DFT-HSE06 run on half-Heusler MgLiSb finished: calculated direct gap Eg^dir = 2.47 eV
DFT-r2SCAN run on orthorhombic NiK2P2 (No. 63) finished: mean atomic volume = 24.4 Å³ per atom [expt.: volume = 24.76 Å³/atom (diffraction)]
r2SCAN+rVV10 run on monoclinic ZnSe2O4 (No. 5) finished: mean atomic volume = 16.8 Å³ per atom
r2SCAN, from the optical spectrum run on cubic Pd4Mg5As3 (No. 215) finished: intraband plasma frequency = 3.46 eV
DFT-r2SCAN run on cubic iron tetranitride (No. 227) finished: formation energy = 0.13 eV atom⁻¹
DFT-r2SCAN run on Li2MgO2 (P-3m1) finished: total magnetic moment per atom = 0.00 μB/atom
r2SCAN+D4 run on orthorhombic NbO2I (No. 62) finished: worst-direction phonon thermal conductivity kph at 300 K (Boltzmann transport, r2SCAN) = 1.07 W/m·K, off-diagonal share of the lattice thermal conductivity at 300 K from r2SCAN Boltzmann transport = 2 %, mean relative phonon linewidth at 300 K (dispersion-corrected r2SCAN) = 1.6 %, r2SCAN+rVV10 anisotropy ratio (max/min) of the lattice thermal conductivity at 300 K = 10.8, phonon MFP at 50% of cumulative κL at 300 K from the Boltzmann transport equation with r2SCAN = 26.9 nm, directionally averaged lattice thermal conductivity κl at 300 K for a monoisotopic composition (Peierls–Boltzmann equation, r2SCAN) = 8.02 W/m·K
DFT-r2SCAN run on tetragonal TiHf2Sb (No. 82) finished: rms Fermi velocity = 1.49 10⁵ m/s
DFT-r2SCAN run on rhombohedral BNH2 (No. 160) finished: formation energy = -0.63 eV atom⁻¹
r2SCAN+rVV10 run on ReNCl4 (I4) finished: total magnetic moment per atom = 0.00 μB/atom
DFT-r2SCAN run on orthorhombic GaSrN (No. 63) finished: total magnetic moment per atom = 0.00 μB/atom
PBEsol, for the best-conducting or the mean polarisation run on tetragonal Al2Cu2Ba (No. 139), wavelength: 555, thickness: 10 finished: lowest plasmon energy (best-conducting or mean polarization) = 11.04 eV